Simulation summary

ScFeO₃ (P4mm, No. 99) by LDA+U → largest spin moment on one atom 4.012 μB [experiment: ScFeO3 (R3c): ordered moment = 3.71 μB (for Fe, roughly, at 5 K)]
F (Fmmm) by PBE0 → calculated smallest direct gap 6.598 eV
V2ReS6 (Cm), -1.5% uniaxial strain along [010] by HSE06+D3(BJ) → calculated band gap 0.00 eV
Ga₃AlN₄ (P3m1, No. 156) by DFT (PBEsol) → hole mass (harmonic mean over directions) 0.625 m_e
TaNb₃B₄ (Pm3̄m, No. 221), -1.6% [110] uniaxial strain by r2SCAN+D3(BJ) → volume 11.9 Å³ per atom
Hf2Mn4Al3 (P-3m1), spins ferromagnetic by PBEsol+SOC → net moment 0.33 μB per atom
Pb₂SnSiP₄ (I4̄, No. 82) by rVV10+U → volume 25.9 Å³ per atom
BaAgPO₄ (P4̄2₁m, No. 113) by OFR2 → median energy of the optical transitions 9.637 eV, energy relative to the I-4 order 57.11 meV/atom
La₂CrRu₃P₄ (P4̄m2, No. 115) by DFT (PBEsol) → net moment 0.24 μB per atom
Sn₄AtI₇ (Cm, No. 8) by HSE06 hybrid DFT (remark: doubtful: it includes the strain energy of another functional's geometry) → energy of formation -0.63 eV per atom
C₈H₈ClNO₆ (P1̄, No. 2), under 6 GPa by HSE06+D3 → lattice constant a 4.549 Å, lattice constant b 7.803 Å, lattice constant c 11.53 Å, density 2.118 g/cm³, mean distance to the nearest neighbour 1.161 Å, shortest distance from H to its first shell of neighbours 0.987 Å
Magnéli phase V₉O₁₇ by DFT (PBEsol) → volume 9.7 Å³ per atom [experiment: volume = 9.96 Å³/atom (diffraction)]
TiCoPtAl (P4₂22, No. 93) by DFT-LDA → density of states within about 0.4 eV of the Fermi level 0.929 states/eV per atom
In₂Al₆N₅As₃ (P3m1, No. 156) by r2SCAN meta-GGA → volume 15.6 Å³ per atom
Al₃B₂P₅ (I4̄m2, No. 119) by DFT (PBEsol) → calculated smallest direct gap 0.422 eV
MgZnTe₂ (Pmn2₁, No. 31), +1% [100] uniaxial strain by LAK → calculated smallest direct gap 2.483 eV
LiAgSO4 (I-4) by DFT (PBEsol) → calculated band gap 2.71 eV
RbLi₂BiCl₆ (R3̄, No. 148) by HSE06 hybrid DFT → mean electron mass 0.97 electron masses
Pt₇Al (Fm3̄m, No. 225), ε = +3% along [111], all other strain components zero by EAM (force field) → energy relative to the unstrained cell 13.21 meV/atom, uniaxial stress, positive in tension 8.537 GPa
NiCuAl₂ (Imm2, No. 44) by EAM (force field) (remark: doubtful: it relaxed to a cell whose proportions differ from the given one's by over 8%; without LO-TO splitting) → top optical phonon 343 cm⁻¹
Ga₃AlAs₃Sb (R3m, No. 160) by r2SCAN meta-GGA (remark: doubtful: the gap is so narrow that the bands may be inverted) → mean electron mass 0.05 electron masses
LiBiO₂ (P2₁/m, No. 11) by PBEsol+D3(BJ) → energy of formation -1.54 eV per atom
Mo₂GaC MAX phase (P6₃/mmc, No. 194), -0.75% [112̄0] uniaxial strain by PBEsol+DMFT → calculated band gap 0.00 eV [experiment: unstrained Mo2GaC (P63/mmc): band gap = 0 eV (a metal, no gap)]
Hf₂TaS₂Se₄ (P3m1, No. 156), +1.6% [0001] uniaxial strain by r2SCAN+rVV10 → lattice constant a 3.623 Å, lattice constant c 18.64 Å, density 7.197 g/cm³, mean distance to the nearest neighbour 2.587 Å, shortest distance from S to its first shell of neighbours 2.511 Å, longest distance from S to its first shell of neighbours 2.526 Å
Sr3TiFe2O9 (P4/mmm) by r2SCAN meta-GGA (remark: doubtful: two programs disagree under PBEsol) → reflectance at 589 nm 34.13 %, extinction coefficient at 589 nm 1.610
AuGaS₂ (P4₂/m, No. 84) by PET-OMat-S (machine-learned potential) (remark: without LO-TO splitting) → top optical phonon 374 cm⁻¹
CuMoF₆ (R3̄, No. 148) by r2SCAN meta-GGA → reflectance at 589 nm 2.325 %, refractive index at 589 nm 1.359, extinction coefficient at 589 nm 0.017, refractive index at 193 nm 1.444, extinction coefficient at 193 nm 0.623
PtCoAl (P6₃/mmc, No. 194) by MACE-MPA-0 (machine-learned potential) (remark: without LO-TO splitting) → top optical phonon 336 cm⁻¹
TiMn₂Fe₅ (I4/mmm, No. 139), (001) biaxial strain, ε = +1.5% by r2SCAN meta-GGA (remark: doubtful) → strain normal to the (001) plane -1.561 %
MgLi₂SnSe₄ (I4̄, No. 82) by DFT (PBEsol) → volume 25.6 Å³ per atom
Mn₃CP (Cmcm, No. 63) by PBEsol+DMFT → largest lasting moment of a d shell in the paramagnet 1.914 μB, largest instantaneous moment of a d shell 2.590 μB
AgCNS (C2/c, No. 15), +1.5% [100] uniaxial strain by r2SCAN meta-GGA → calculated band gap 2.72 eV [experiment: AgCNS (C2/c): band gap = 3.4 eV (powder, nanostructure, diffuse reflectance)]